Calculations on orthorhombic InZnBr$_{3}$ (space group Pnma) with HSE06 yield a calculated band gap of 2.30 eV.

With r²SCAN+U, we obtain for VP2O7 (space group I212121) a volume of 12.9 Å³/atom. In the lab, VP2O7 (P21) shows a volume of 12.38 Å³/atom (diffraction).

With r²SCAN, we obtain for the (11-1) surface of Cs3SnTe3 (space group C2/c) an ionization potential of 3.70 eV.

Calculations on monoclinic U$_{2}$CaSrO$_{8}$ (space group C2/m) with HSE06 yield a calculated least direct gap of 3.67 eV.

With r²SCAN, we obtain for monoclinic HfGe (space group P2$_{1}$/m) a shear modulus of 70 GPa and a Young's modulus of 179 GPa.

Calculations on monoclinic Bi$_{4}$RhNi (space group P2$_{1}$/c) with r²SCAN+rVV10 yield a magnetic moment of 0.00 μB/atom.

Calculations on rhombohedral Al$_{2}$SmNdO$_{6}$ (space group R32) with r²SCAN yield a shear modulus of 125 GPa and a Young's modulus of 313 GPa.

With r²SCAN, we obtain for tetragonal MgSnO$_{4}$H$_{2}$ (space group P4$_{2}$/m) a formation energy of -1.83 eV/atom.

Calculations on tetragonal Fe$_{8}$LaCa$_{3}$As$_{8}$ (space group P4/mmm) with r²SCAN yield a formation energy of -0.61 eV/atom.

Calculations on rhombohedral Pt$_{4}$YRb (space group R-3m) with PBEsol yield a density of 13.69 g/cm³, an energy above competing phases of 88 meV/atom and a states at Fermi level of 0.65 per eV per atom.

Calculations on Ni3SnGe2 (space group Immm) (slab: large) with RPBE (remark: −1.00 eV and −1.05 eV on other faces) yield an adsorption energy of Cl by RPBE of -0.55 eV.

Calculations on orthorhombic BeZnHgTe$_{3}$ (space group Imm2) with r²SCAN+rVV10 yield a shear modulus of 23 GPa and a Young's modulus of 60 GPa.

With r²SCAN, we obtain for trigonal Rh$_{2}$MgGe$_{2}$ (space group P-3m1) a bulk modulus of 134 GPa.

Calculations on cubic PdScAs (space group F-43m) with r²SCAN yield a volume of 18.9 Å³/atom.

Calculations on monoclinic TaLa$_{3}$N$_{4}$ (space group C2/m) with PBEsol yield a density of 8.92 g/cm³, an energy above competing phases of 38 meV/atom and a states at Fermi level of 0.28 per eV per atom.

With r²SCAN, we obtain for the (100) tetragonal Al$_{2}$Ga$_{2}$TcRe$_{3}$Si$_{4}$ surface (space group P4mm) (remark: may be polar) a surface energy of 2.23 J/m2.